First-principles data

r2SCAN gives rhombohedral Am₆ReO₁₂ in R3̄, no. 148 a cell volume per atom of 14.5 Å³ per atom.

r2SCAN predicts that monoclinic Eu₂Zn₂As₃ in C2/m, no. 12 has a cell volume per atom of 22.8 Å³ per atom. Experimentally, it has a volume of 23.24 Å³/atom (173 K, diffraction).

r2SCAN predicts that tetragonal MnNi₆Rh in P4/mmm, no. 123 has a cell volume per atom of 11.4 Å³ per atom.

r2SCAN gives NaNpF6 in Fm-3m a cell volume per atom of 20.5 Å³ per atom.